First-principles data

LDA run on MgZnO2 (space group P-4m2), +5.4% shear strain between [100] and [001] (remark: without LO-TO splitting) finished: highest optical phonon frequency at Γ = 561 cm-1
PET-OMat-S (machine-learned potential) run on InGaN2 (space group P-4m2), +3.6% shear strain between [110] and [001] (remark: without LO-TO splitting) finished: highest optical phonon frequency at Γ = 592 cm-1
PBE run on rhombohedral GeTe (remark: without LO-TO splitting) finished: highest optical phonon frequency at Γ = 138 cm-1; vs experiment: highest zone-centre phonon 122 cm⁻¹ (rhombohedral, A1 mode, Raman)
PET-MAD-S 1.6 (machine-learned potential) run on rock-salt LaSe (remark: without LO-TO splitting) finished: highest optical phonon frequency at Γ = 169 cm-1
PET-OMAD-S (machine-learned potential) run on W4Mo (space group R-3m), +2% biaxial strain in the (0001) plane, other dimensions held (remark: without LO-TO splitting) finished: highest optical phonon frequency at Γ = 219 cm-1
MACE-MPA-0 (machine-learned potential) run on hexagonal Na3Bi (space group P6_3/mmc) (remark: without LO-TO splitting) finished: highest optical phonon frequency at Γ = 176 cm-1
r²SCAN run on HgZnSTe (space group P-4m2) (remark: without LO-TO splitting) finished: highest optical phonon frequency at Γ = 266 cm-1
PBEsol run on MnFe (space group P-6m2) (remark: without LO-TO splitting) finished: highest optical phonon frequency at Γ = 275 cm-1
PET-OMAD-S (machine-learned potential) run on CdSnSeTe (space group P3m1) (remark: without LO-TO splitting) finished: highest optical phonon frequency at Γ = 148 cm-1
PBEsol run on 2H-SiGe (remark: without LO-TO splitting) finished: highest optical phonon frequency at Γ = 404 cm-1; vs experiment: Si0.5Ge0.5 (diamond-type random alloy, Fd-3m): highest zone-centre phonon 490 cm⁻¹ (film, 300 K, Raman scattering)
MACE-MPA-0 (machine-learned potential) run on MgCdZn2O4 (space group P3m1) (remark: without LO-TO splitting) finished: highest optical phonon frequency at Γ = 552 cm-1
PET-MAD-S 1.6 (machine-learned potential) run on Li2PdAl (space group F-43m), on the lattice of Li2AgAl (remark: without LO-TO splitting) finished: highest optical phonon frequency at Γ = 391 cm-1
PET-OMAD-S (machine-learned potential) run on AlNbC2 (space group P6_3mc) (remark: without LO-TO splitting) finished: highest optical phonon frequency at Γ = 780 cm-1
r2SCAN+rVV10 run on GaS (space group R-3m), +2.4% biaxial strain in the (0001) plane, other dimensions held (remark: without LO-TO splitting) finished: highest optical phonon frequency at Γ = 350 cm-1; vs experiment: GaS (3R rhombohedral R-3m): highest zone-centre phonon 362 cm⁻¹ (film, Raman)
PET-OMat-S (machine-learned potential) run on Sr2FeVO6 (space group P4/mmm) (remark: without LO-TO splitting) finished: highest optical phonon frequency at Γ = 628 cm-1
PBEsol run on BaSrHfTiO6 (space group F-43m), -1.5% biaxial strain in the (001) plane (remark: without LO-TO splitting) finished: highest optical phonon frequency at Γ = 854 cm-1
PBEsol run on LiBPbO4 (space group I-4) (remark: without LO-TO splitting) finished: highest optical phonon frequency at Γ = 913 cm-1
SevenNet-0 (machine-learned potential) run on pyrochlore Y2Hf2O7 (space group Fd-3m) (remark: without LO-TO splitting) finished: highest optical phonon frequency at Γ = 781 cm-1
PBE run on θ-TaN (space group P-6m2) (remark: without LO-TO splitting) finished: highest optical phonon frequency at Γ = 528 cm-1
PET-OMat-S (machine-learned potential) run on Sb2SeTe2, two-dimensional structure, +1.5% biaxial strain in its plane (remark: without LO-TO splitting) finished: highest optical phonon frequency at Γ = 166 cm-1
PBE run on PtSe2, two-dimensional structure, +1% biaxial strain in its plane (remark: without LO-TO splitting) finished: highest optical phonon frequency at Γ = 222 cm-1
Stillinger-Weber (force field) run on CdHgTe2 (space group P-4m2), at 1 GPa (remark: without LO-TO splitting) finished: highest optical phonon frequency at Γ = 198 cm-1
PBEsol run on Zn2SSe (space group P3m1) (remark: without LO-TO splitting) finished: highest optical phonon frequency at Γ = 302 cm-1
SevenNet-l3i5 (machine-learned potential) run on TaPbSe2 (space group P-6m2), -2% uniaxial strain along [11-20] (remark: without LO-TO splitting) finished: highest optical phonon frequency at Γ = 254 cm-1
MACE-MPA-0 (machine-learned potential) run on GaAl2P2N (space group P3m1) (remark: without LO-TO splitting) finished: highest optical phonon frequency at Γ = 650 cm-1
vdW-DF2 run on WMoO2S2 (space group P-6m2) (remark: without LO-TO splitting) finished: highest optical phonon frequency at Γ = 623 cm-1
PBEsol run on Zr2CoCu (space group Pm) (remark: without LO-TO splitting) finished: highest optical phonon frequency at Γ = 237 cm-1
MACE-MPA-0 (machine-learned potential) run on Pt2HgS3 (space group P-3m1) (remark: without LO-TO splitting) finished: highest optical phonon frequency at Γ = 330 cm-1
PBE run on IrCu2 (space group P-3m1), -4.5% biaxial strain in the (0001) plane (remark: without LO-TO splitting) finished: highest optical phonon frequency at Γ = 234 cm-1
PBEsol run on HfZrN2 (space group P4/mmm), +3% biaxial strain in the (001) plane, other dimensions held (remark: without LO-TO splitting) finished: highest optical phonon frequency at Γ = 505 cm-1
PET-OMat-S (machine-learned potential) run on TiGe2O6 (space group C222) (remark: without LO-TO splitting) finished: highest optical phonon frequency at Γ = 978 cm-1
PBE run on Li2SbTaO6 (space group R3) (remark: without LO-TO splitting) finished: highest optical phonon frequency at Γ = 713 cm-1